Simulation summary

ordered Mg0.5Zn0.5O (#160) by GW (G₀W₀@HSE06) → calculated Eg (direct) 4.027 eV; vs measured: Mg0.5Zn0.5O (alloy, P63mc): band gap 4.5 eV (film)
RaAgSF (P4/nmm), +3% uniaxial strain along [001] by HSE06 → calculated Eg (direct) 2.233 eV, reciprocal of the direction-averaged inverse hole effective mass 0.810 m_e, energy relative to the unstrained structure 2.659 meV per atom, σ_uniaxial (tensile > 0) 1.324 GPa
Ga4BPAs4 (#44), (100) plane strained biaxially by +1% by HSE06 → calculated Eg (direct) 1.030 eV, energy relative to the unstrained structure 2.422 meV per atom, average in-plane normal stress (+ tensile, − compressive) 1.905 GPa
C6H2F4O2 (#14), pressurized to 2 GPa by DD-RSH-CAM → calculated Eg (direct) 6.527 eV